Simulation summary

Q: What does MACE-MPA-0 (machine-learned potential) give for In3AlAs4 (Cm)?
A: The cell volume per atom is 28 Å³/atom.

Q: What does GGA-PBEsol give for A15 Ta3Au?
A: The cell volume per atom is 17 Å³/atom.
Measurements on Ta3Au (Pm-3n) find a volume of 17.78 Å³/atom (diffraction).

Task: estimate the PET-OMat-S+D3(BJ) (machine-learned potential) result for CuPt-ordered GaP0.5As0.5.
Answer: cell volume per atom 22 Å³/atom

Q: What does Stillinger-Weber (force field) give for monoclinic Cd5HgS3Te2Se (Pm)?
A: The cell volume per atom is 28 Å³/atom.